1. fcc Cu, +1.6% biaxial strain parallel to (001): GFN1-xTB (tight binding) cell volume per atom 14 A^3/atom; vs experimental value: unstrained Cu (Fm-3m): volume 11.81 Å³/atom (diffraction)
2. GaAl4PAs4 (R3m), +1% biaxial strain parallel to (0001): GGA-PBEsol calculated minimum vertical band gap 1.089 eV